Simulation summary

Ba3TaTi2O9 (No. 123) was studied in MACE-MPA-0 (machine-learned potential) (remark: without LO-TO splitting), where its highest Γ-point phonon frequency equals 555 cm^-1.
Within r²SCAN, MgCuSSe (No. 156) (remark: without LO-TO splitting) is found to have a highest Γ-point phonon frequency of 373 cm^-1.
CdSnN2 (No. 160) was studied in MACE-MPA-0 (machine-learned potential) (remark: without LO-TO splitting), where its highest Γ-point phonon frequency equals 600 cm^-1.
LaNdO3 (No. 156) was studied in SevenNet-0+D3(BJ) (machine-learned potential) (remark: without LO-TO splitting), where its highest Γ-point phonon frequency equals 427 cm^-1.
SrZn4S5 (No. 166) was studied in PET-OMAD-S (machine-learned potential) (remark: without LO-TO splitting), where its highest Γ-point phonon frequency equals 307 cm^-1.
Within GGA-PBEsol, a two-dimensional structure of GaS (isotropic in-plane strain of -1.5%) (remark: doubtful; without LO-TO splitting) is found to have a highest Γ-point phonon frequency of 374 cm^-1.
Ba2ZrSnO6 (No. 123) was studied in MACE-MPA-0 (machine-learned potential) (remark: without LO-TO splitting), where its highest Γ-point phonon frequency equals 687 cm^-1.
Within PET-OMat-S (machine-learned potential), HfZr3O8 (No. 25) (+2% isotropic strain within the (010) plane) (remark: without LO-TO splitting) is found to have a highest Γ-point phonon frequency of 690 cm^-1.
Zn2STe (No. 156) (under 0.5 GPa pressure) was studied in Stillinger-Weber (force field) (remark: without LO-TO splitting), where its highest Γ-point phonon frequency equals 421 cm^-1.
CsTlFBr (No. 99) was studied in DFT-LDA (remark: doubtful; without LO-TO splitting), where its highest Γ-point phonon frequency equals 234 cm^-1.
Within SevenNet-0+D3(BJ) (machine-learned potential), LiNaTa2O6 (No. 146) (remark: without LO-TO splitting) is found to have a highest Γ-point phonon frequency of 918 cm^-1.
Within PET-MAD-S 1.6 (machine-learned potential), InAlSb2 (No. 160) (lattice parameters set to GaAlSb2 values) (remark: without LO-TO splitting) is found to have a highest Γ-point phonon frequency of 339 cm^-1.
La2GeMoN4 (No. 187) was studied in PET-MAD-S 1.6 (machine-learned potential) (remark: without LO-TO splitting), where its highest Γ-point phonon frequency equals 631 cm^-1.
In the lab, CuAlO2 (rhombohedral delafossite, R-3m) shows a highest zone-centre phonon of 767.2 cm⁻¹ (Raman spectroscopy). Within MACE-MPA-0 (machine-learned potential), CuAlO2 (No. 156) (remark: without LO-TO splitting) is found to have a highest Γ-point phonon frequency of 786 cm^-1.
Sr2OsH6 (No. 225) was studied in GGA-PBEsol (remark: without LO-TO splitting), where its highest Γ-point phonon frequency equals 1896 cm^-1.
tetragonal Pt2Si was studied in GGA-PBEsol (remark: without LO-TO splitting), where its highest Γ-point phonon frequency equals 344 cm^-1.
LaLuO3 (No. 156) (lattice parameters set to YLuO3 values) was studied in GGA-PBEsol (remark: without LO-TO splitting), where its highest Γ-point phonon frequency equals 568 cm^-1.
Within GGA-PBEsol, VNbO4 (No. 115) (remark: without LO-TO splitting) is found to have a highest Γ-point phonon frequency of 681 cm^-1.
NaCu2 (No. 227) (lattice parameters set to NaAg2 values) was studied in MACE-MPA-0 (machine-learned potential) (remark: without LO-TO splitting), where its highest Γ-point phonon frequency equals 126 cm^-1.
TiGe (No. 216) was studied in GGA-PBEsol (remark: without LO-TO splitting), where its highest Γ-point phonon frequency equals 252 cm^-1.
CsCl-type TiRu (+3.6% isotropic strain within the (111) plane) was studied in MACE-MPA-0 (machine-learned potential) (remark: without LO-TO splitting), where its highest Γ-point phonon frequency equals 217 cm^-1.
Within PET-MAD-S 1.6 (machine-learned potential), Hg5S4Se (No. 71) (remark: without LO-TO splitting) is found to have a highest Γ-point phonon frequency of 230 cm^-1.
PbSnGe2 (No. 156) was studied in PET-OMat-S (machine-learned potential) (remark: without LO-TO splitting), where its highest Γ-point phonon frequency equals 210 cm^-1.
GaAl3N4 (No. 215) (-2% isotropic strain within the (001) plane) was studied in GGA-PBEsol (remark: without LO-TO splitting), where its highest Γ-point phonon frequency equals 726 cm^-1.
BaPbHf2O6 (Pmm2) (+1.6% uniaxial strain along [001]) was studied in GGA-PBEsol (remark: without LO-TO splitting), where its highest Γ-point phonon frequency equals 747 cm^-1.
As measured, PdS (tetragonal PdS, P42/m) has a highest zone-centre phonon of 400.1 cm⁻¹ (ceramic, 10 K, Raman scattering). PdS (P42/mmc) was studied in PET-OMat-S (machine-learned potential) (remark: without LO-TO splitting), where its highest Γ-point phonon frequency equals 389 cm^-1.
AlW (No. 65) (lattice parameters set to TiW values) was studied in GGA-PBEsol (remark: without LO-TO splitting), where its highest Γ-point phonon frequency equals 335 cm^-1.
HgZn3S4 (No. 6) (+1% isotropic strain within the (010) plane) was studied in GGA-PBEsol (remark: without LO-TO splitting), where its highest Γ-point phonon frequency equals 334 cm^-1.
Within MACE-MPA-0 (machine-learned potential), YScAlN3 (No. 38) (remark: without LO-TO splitting) is found to have a highest Γ-point phonon frequency of 657 cm^-1.
B2AsSb (No. 115) (-1% isotropic strain within the (001) plane) was studied in MACE-MPA-0+D3(BJ) (machine-learned potential) (remark: without LO-TO splitting), where its highest Γ-point phonon frequency equals 522 cm^-1.
Zr2CN (No. 123) (ε_[001] = -3%, uniaxial) was studied in DFT-LDA (remark: without LO-TO splitting), where its highest Γ-point phonon frequency equals 615 cm^-1.
Within MACE-MPA-0 (machine-learned potential), GdNi3B (No. 221) (remark: without LO-TO splitting) is found to have a highest Γ-point phonon frequency of 518 cm^-1.